HSE06 predicts that Sr2CaIn2As4 (space group C2/m) has a calculated smallest direct gap of 0.951 eV.
r2SCAN predicts that Cu2FeAlO4 (space group P-31m) (remark: doubtful: the cells may be in different spin or electronic states, so their differences needn't come from the stated change) has an energy relative to the P-3m1 order of -52.44 meV/atom.
LDA predicts that SrBi2S4 (space group Cmcm) (remark: doubtful: it includes the strain energy of another functional's geometry) has an energy of formation of -0.98 eV/atom.
SCAN+rVV10 gives Ru a volume of 13.3 Å³/atom. Experimentally, it has a volume of 13.57 Å³/atom (diffraction).
LDA predicts that SnCa₄GeTe₆ (space group C2/m) has a volume of 29.8 Å³/atom.
r2SCAN predicts that AlHf₄C₂Se (space group P6̄m2) ((0001) in-plane biaxial strain of +1.5%) has a density of states within about 0.2 eV of the Fermi level of 0.184 states/eV per atom, an energy relative to the unstrained cell of 7.541 meV/atom and a mean in-plane stress, positive in tension of 4.870 GPa.
r2SCAN predicts that Mg₂V₃HfC₂ (space group P3m1) (in the HfV₃Pb₂C₂ lattice) has a mean distance to the nearest neighbour of 2.320 Å and a mean distance from the Mg site to its 12 nearest neighbours of 3.126 Å.
PBEsol gives RbFeO6I (space group P312) (at 10 GPa) a net moment of 0.22 μB/atom.
r²SCAN+rVV10 predicts that OsTe₂Br₁₂ (space group C2/m) has a mean distance from the Te site to its 3 nearest neighbours of 2.524 Å.
PBEsol+D3(BJ) gives beta-Mg₂Si (+2.4% strain applied along the [111] axis) (remark: doubtful: the gap is so narrow that the bands may be crossed or inverted) a calculated smallest direct gap of 1.847 eV. As measured, unstrained Mg2Si (Fm-3m) has a smallest direct gap of 2.17 eV.
evGW0@r²SCAN predicts that C₈H₂Cl₄O₄ (space group C2/m) (P = 4.5 GPa) has a calculated smallest direct gap of 5.595 eV.
HSE06 gives Zn₂PdCa₂ (space group Immm) (remark: doubtful: it includes the strain energy of another functional's geometry) an energy of formation of -0.46 eV/atom.
PBEsol gives HfSiC2 (space group R3m) a calculated smallest direct gap of 0.851 eV.
PBEsol+D3(BJ) gives GeS₂ (space group P4₂/nmc) (P = 2 GPa) a volume of 19.8 Å³/atom. In experiments on GeS2 (I-42d) at ambient pressure, the volume is 22.88 Å³/atom (diffraction).
mBEEF gives Hg₂Cd₃Se₅ (space group Imm2) (remark: doubtful: it includes the strain energy of another functional's geometry) an energy of formation of -0.49 eV/atom.
MACE-MPA-0 (machine-learned potential) predicts that Y5NiSe4 (space group I4/m) has a bulk modulus of 64 GPa.